[vdW-DF-cx] HfSe₂, two-dimensional (2D) nanosheet: theoretical bandgap = 0.65 eV
[SCAN] monoclinic RhSi in P2₁/c, #14, (0 1 0) surface plane, film thickness 9.2 Å: work function φ = 4.63 eV
[HSE03] tetragonal ThCl₄ in I4₁/amd, #141, (1 1 0) surface plane, film thickness 11.9 Å: theoretical bandgap = 5.09 eV
[PBE+D3] orthorhombic HgO, N substituting for O (NO), 1/16 substitution: total spin magnetic moment of the cell = 1 μ_B, maximum site-projected spin moment = 0.852 μ_B
[HSE06 hybrid DFT] trigonal GaScN₂ in P3m1, #156, (112̄0) surface plane, film thickness 10.1 Å: theoretical smallest direct gap = 3.002 eV
[DFT (PBE)] tetragonal Pb₅S₄Te in I4/m, #87, (1 1 0) surface plane, film thickness 13.4 Å (remark: doubtful: it includes the strain energy of another functional's geometry): specific surface energy = 0.30 J/m^2
[r2SCAN meta-GGA] rhombohedral AlCu₂Ni in R3̄m, #166, (112̄0) surface plane, film thickness 6.5 Å (remark: doubtful: it includes the strain energy of another functional's geometry): specific surface energy = 1.51 J/m^2
[DFT (PBE)] hexagonal Hf₂S in P6₃/mmc, #194, (101̄0) surface plane, film thickness 11.7 Å: average nearest-neighbor distance = 2.591 Å, film thickness measured between the outermost atomic centers = 10.53 Å, shortest interatomic contact = 2.529 Å
[DFT (PBEsol)] RhCo4 in Immm: volume = 11.2 Å³/atom
[PBE+D3(BJ)] hexagonal WSSe in P6̄m2, #187, neutral Se on the S site (SeS), simulation box of 24 atoms: theoretical largest gap near EF = 0.835 eV, theoretical gap between the highest occupied and lowest unoccupied levels = 0.835 eV; vs expt.: WSSe (P3m1): optical gap = 1.84 eV (film, 1 layer, photoluminescence band centre)
[DFT (PBE)] Cu2SnMoS6 in R3, neutral Mo-on-Cu antisite (3-fold site), 30-atom cell, from the pure elements: formation energy E_f = -0.49 eV
[PBE+D3(BJ)] hexagonal VMoS₂Te₂ in P6̄m2, #187, Cl substituting for S (Cl_S), Cl doping level: 25%: density of states within about 0.4 eV of the Fermi energy = 0.652 states/eV per atom, DOS spin polarization near EF = -6.60 %, total spin magnetic moment of the cell = 2.71 μ_B, maximum site-projected spin moment = 0.687 μ_B
[DFT (PBE)] monoclinic CoRuSi₄ in C2/m, #12, (1 1 0) surface plane, film thickness 7.1 Å: work function φ = 4.82 eV
[r²SCAN+rVV10] rhombohedral GeBi₂Te₄ in R3̄m, #166, two-dimensional (2D) nanosheet, layer count 2: electron affinity χ = 4.15 eV
[r2SCAN meta-GGA] PbSe, two-dimensional (2D) nanosheet: electron affinity χ = 2.95 eV
[r2SCAN meta-GGA] δ-HfN, Sc substituting for Hf (ScHf), 1/27 substitution: density of states within about 0.4 eV of the Fermi energy = 0.264 states/eV per atom
[revTPSS] Si2GeP3, sheet: theoretical bandgap = 1.78 eV
[r2SCAN meta-GGA] body-centered cubic Mo, (1 1 0) surface plane, film thickness 11.1 Å: density of states within about 0.2 eV of the Fermi energy = 0.742 states/eV per atom
[TPSS] orthorhombic Pd₂W₃GeSi₃ in Fmm2, #42: density of states within about 0.4 eV of the Fermi energy = 0.696 states/eV per atom
[DFT (PBE)] cubic Zn₃MgO₄ in P4̄3m, #215, neutral vacancy on the Zn sublattice (VZn), simulation box of 32 atoms: total spin magnetic moment of the cell = 2 μ_B, maximum site-projected spin moment = 0.243 μ_B
[DFT (PBE)] rhombohedral Ge₃Sn₂SiN₈ in R3̄m, #166, Bi substituting for Sn (BiSn), 1/4 substitution: theoretical gap between the highest occupied and lowest unoccupied levels = 0.000 eV
[DFT (PBE)] monoclinic CoZr₂P in P2₁/m, #11: shortest interatomic contact = 2.318 Å
[PET-OMat-S (machine-learned potential)] cubic AlAgRhRu in F4̄3m, #216, (1 1 0) surface plane, film thickness 6.6 Å: specific surface energy = 1.54 J/m^2
[DFT (PBE)] cubic Ni₂Si in Fm3̄m, #225, neutral vacancy on the Ni sublattice (VNi), Ni-rich case, periodic cell with 24 atoms: formation energy E_f = 1.53 eV
[PET-OMAD-S (machine-learned potential)] rhombohedral SnSiGe₂ in R3m, #160: volume = 24.7 Å³/atom
[SevenNet-0 (machine-learned potential)] triclinic ZrHf₃O₈ in P1, #1: ΔEf = -3.54 eV per atom
[PET-OMat-S (machine-learned potential)] trigonal GaAl₄B₇N₁₂ in P3m1, #156: volume = 8.0 Å³/atom
[DFT (PBE)] trigonal NbTaC in P3m1, #156, (112̄0) surface plane, film thickness 7.8 Å (remark: doubtful: it includes the strain energy of another functional's geometry): specific surface energy = 3.21 J/m^2
[DFT (PBE)] AgTiGe, (10-10) film, about 12 Å thick (on the ordered crystal's own axes): work function φ = 3.85 eV
[PW91] hexagonal PbTaSe₂ in P6̄m2, #187, (112̄0) surface plane, film thickness 3.4 Å (remark: doubtful: it includes the strain energy of another functional's geometry): specific surface energy = 0.71 J/m^2
[revTPSS] hexagonal Mg₄SSe₃ in P6̄m2, #187 (remark: doubtful: it includes the strain energy of another functional's geometry): ΔEf = -1.33 eV per atom
[GW (G0W0@PBE)] orthorhombic Ti₂GeO₆ in C222, #21: theoretical bandgap = 6.12 eV